Calculated properties

According to anisotropic Eliashberg theory in r2SCAN, Ga3PdSc3 (C2/m) has a r2SCAN superconducting critical temperature from the anisotropic Eliashberg equations with any spin–orbit coupling (SOC) correction applied of 0.0 K.
At the r2SCAN meta-GGA level, a (010)-oriented CuGe12Si16P3 surface (P1) shows an E_surf of 1.20 J m⁻².
At the r2SCAN meta-GGA level, Ni8Co4Fe (C2/m) shows a modulus of rigidity of 92 GPa and a Young modulus of 241 GPa.
At the G₀W₀@HSE06 with spin-orbit coupling level, AlGeTe3 (R-3) (start: HSE06) shows an energy margin of the topological classification (G0W0) of 1.86 eV and an E_inv (G0W0, negative for inverted bands) of 1.86 eV.
According to r2SCAN+U+rVV10, Mn4Cu3SrO12 (Im-3) has a B_0 of 224 GPa.
According to Boltzmann equation in the hybrid HSE06, Zn2CdCaSe4 (I-42m) (temperature: 300) has a direction-averaged lattice thermal conductivity κ_lat at room temperature from the HSE06 phonon BTE of 3.55 W/mK, a HSE06-BTE phonon thermal conductivity at room temperature, minimised over all directions of 3.04 W/mK, an anisotropy factor κ_lat(max)/κ_lat(min) at room temperature from the BTE with the HSE06 hybrid functional of 1.25, an average fractional linewidth Γ/ω at room temperature from the HSE06 phonon BTE of 1.56 % and a coherence (tunnelling) conductivity normalised to total κ_L at room temperature (HSE06 + BTE) of 3.65 %.
At the Boltzmann equation in r2SCAN, with Cs's mass set to 39.1 level, Cs4IrO4 (C2/m) (temperature: 300, mass of: Cs, mass: 39.1) shows a mean fractional linewidth ⟨Γ/ω⟩ at room temperature from the phonon BTE (r2SCAN, one element assigned a different mass) of 4.57 %, a coherence fraction κ_C/(κ_P + κ_C) at room temperature from r2SCAN BTE calculations with one element's mass modified of 15.98 %, a r2SCAN BTE 4ph share of heat-carrying phonon scattering at room temperature with mass substitution on one element of 13.7 % and a mean free path Λ_50 at which the normalized cumulative κ_lat reaches 0.5 (r²SCAN BTE, one element's mass modified, T = 300 K) of 8.8 nm.
According to r2SCAN+rVV10, Sc4TeS2 (R-3m) has a ratio of the second-largest to the largest principal plasma energy of 1, a solar absorptance of a flat surface of 48 %, a visible light transmission (VLT) at 10 nm film thickness of 34 %, a plasmonic quality factor −ε_1/ε_2 at 633 nm of 0.00, a 633 nm reflectivity of 47 % and a polarised reflectance contrast ΔR at 633 nm of 10 points.
According to r2SCAN+rVV10, the (111) surface of B20 RuGe (P213) (remark: may be polar) has an E_surf of 2.29 J m⁻².
At the r2SCANh level, Ga2SrB2O7 (Cmcm) shows an E_f of -2.59 eV per atom.
According to r2SCAN+rVV10, Sr3SbBr3 (Pm-3m) has an E_f of -2.02 eV per atom.
At the r2SCAN meta-GGA level, a (150)-oriented Sc4YO surface (Cmcm) shows an electron work function of 3.65 eV.
At the phonons at Γ and the response to a field (r2SCAN) level, Sn2Ca6NF (Fm-3m) shows a static relative permittivity supplied to AMSET of 28.5 and an effective PO phonon energy ħω_PO of 25 meV.
At the r2SCAN+rVV10 level, Ba3OTe (Pm-3m) shows a density of 6.07 g/cm^3, a ΔE vs. competing phases of 205 meV per atom, a cohesive energy of the solid of 4.22 eV per atom and a density of states at the Fermi energy of 0.69 per eV per atom.
At the r2SCAN meta-GGA level, Al12ZnMg16 (I-43m) shows a calculated band-gap energy of 0.00 eV.
According to HSEsol, Ag2S3 (Fdd2) has an ε_s of 7.4.
According to r2SCAN+rVV10, AlCdCuTe3 (Cm) has a net magnetization of 0.00 μB/atom.
At the r2SCAN meta-GGA level, SrGa2Se4O12 (P-1) shows an E_f of -1.49 eV per atom.
According to r2SCAN+rVV10, NaNdBr4 (P2/c) has a mean atomic volume of 33.0 Å3/atom.
According to r2SCAN's bands with HSE06's correction to the gap (with spin-orbit coupling), Ag2MgGeTe4 (I-4) (temperature: 900, carriers: electrons, doping: 19) has a calculated band gap in the presence of spin-orbit coupling of 0.92 eV.
According to r2SCAN meta-GGA, NdGeSi (Imma) has a density of 6.21 g/cm^3, a ΔE vs. competing phases of 55 meV per atom and a density of states at the Fermi energy of 0.35 per eV per atom.
According to r2SCAN+U+rVV10, the (011) surface of K2TiHF7 (P21/m) has an E_surf of 0.29 J m⁻².
According to HSE06 hybrid DFT, SrGeTeO6 (P312) has a calculated band-gap energy of 5.25 eV.
According to r2SCAN meta-GGA, HfOS (P213) has an ε_s of 15.3.
At the Boltzmann equation in the hybrid HSE06 level, CuCo4InS8 (F-43m) shows a coherence (tunnelling) conductivity normalised to total κ_L at room temperature (HSE06 + BTE) of 1.59 %, an anisotropy factor κ_lat(max)/κ_lat(min) at room temperature from the BTE with the HSE06 hybrid functional of 1.00, a HSE06-BTE phonon thermal conductivity at room temperature, minimised over all directions of 14.27 W/mK, a mean fractional phonon linewidth ⟨Γ/ω⟩ at room temperature from HSE06 of 0.7 % and an average lattice thermal conductivity at room temperature (HSE06) of 14.27 W/mK.
At the r2SCAN+rVV10 level, Al2Hf5C3 (R-3m) shows a mean atomic volume of 15.7 Å3/atom.
According to DD-r2SCANH with spin-orbit coupling, Bi2MgTiO6 (R3) has a calculated band-gap energy of 4.08 eV.
At the r2SCAN meta-GGA level, Al7GaO12 (R-3) shows a highest principal lattice thermal conductivity (LTC) at 600 K from an r2SCAN phonon BTE calculation of 9.54 W/mK.
According to r2SCAN meta-GGA, a (21-31)-oriented Mo6PbS8 Chevrel phase surface has an E_surf of 0.53 J m⁻².
At the r2SCAN+U level, ErCrO4 (I41/amd) shows a mean atomic volume of 12.8 Å3/atom. Experiment gives ErCrO4 (I41/amd) a volume of 12.89 Å³/atom (diffraction).
According to r2SCAN+U, CrCaRaF7 (P21/c) has an E_f of -3.76 eV per atom.
According to r2SCAN meta-GGA, RuMo6Ti (P4/mmm) (remark: the magnetic order is undecided) has a net magnetization of 0.14 μB/atom.